compound  symmetry  system  theory  remark  result  experiment
Zn2SnGeN4  Pmn21  -  r2SCAN  -  volume 12.4 Å³/atom  -
YMnCo4 intermetallic  F-43m, #216  neutral antisite cobalt on the yttrium sublattice (Co_Y), 24-atom supercell, referenced to the pure elements  AM05  doubtful: it includes the strain energy of another functional's geometry  formation energy 2.29 eV  -
BaMgBiH  P4/nmm  -  HSEsol  -  calculated band gap 1.09 eV  -
RbInPo  Cmcm, #63  (001) slab, film thickness 8.3 Å  HSEsol  -  calculated smallest direct gap 1.236 eV  -
palladium silver antimonide Pd2AgSb  Fm-3m, #225  (110) slab, film thickness 9.1 Å  HSE06  -  work function 4.60 eV  -
Zr2Pd2Au  Cmcm  (001) surface, 9.7 Å film  r2SCAN+D3(BJ)-ATM+SOC  -  calculated band gap 0.00 eV  -
W2MoCo3 intermetallic  Pmm2, #25  neutral antisite molybdenum on the tungsten sublattice (Mo_W) (next to 9 Co, 1 Mo and 2 W), calculated in a cell of 36 atoms  r2SCAN  -  density of states within about 0.4 eV of the Fermi level 1.102 states/eV per atom  -
WMo2Co2 intermetallic  I4mm, #107  (110) slab, film thickness 8.8 Å  HSE06  -  net magnetic moment 0.52 μB/atom  -
barium lanthanum tantalum oxide Ba2LaTaO6  R-3, #148  chromium substituting for tantalum (Cr_Ta), substituted fraction x = 1/4  r2SCAN  -  net spin moment of the cell 1 μB; largest spin moment on one atom 0.982 μB  -
InAl2As2Sb  I-4m2  Ge substituting for As, 1 in 10  SevenNet-0 (machine-learned potential)  -  substitution energy 0.76 eV  -
zirconium cobalt silicide ZrCoSi  P4/nmm, #129  (100) slab, film thickness 9.3 Å  r2SCAN+rVV10  -  work function 3.95 eV  -
tantalum sulfide Ta2S  -  phosphorus substituting for sulfur (P_S) in a sheet, substituted fraction x = 1/8  optB88-vdW  doubtful  work function 4.36 eV  -
Pd7Au6Sn3 intermetallic  P4/mmm, #123  neutral interstitial carbon (C_i), 32-atom supercell, referenced to the pure elements  PET-OMat-S (machine-learned potential)  doubtful: the cell's symmetry or starting geometry may have kept it from a lower structure  formation energy 4.00 eV  -
BaHo2PdO5  P4/mbm  (101) surface, 4.3 Å film  PBEsol  -  ionization energy 3.53 eV  -
kesterite Cu2ZnGeS4  -  silver substituting for copper (Ag_Cu) (site 1 of 2), substituted fraction x = 1/8  r2SCAN  -  calculated widest gap near the Fermi level 1.016 eV; calculated gap between filled and empty levels 1.016 eV  undoped Cu2ZnGeS4 (I-4): band gap 2.25 eV (single crystal, spectroscopic ellipsometry at room temperature)
Ca5VO6  C2/m  neutral Ca vacancy (site 1 of 3), 36-atom cell  r2SCAN+D3(BJ)  not the ground state  net spin moment of the cell 7 μB; largest spin moment on one atom 2.018 μB  -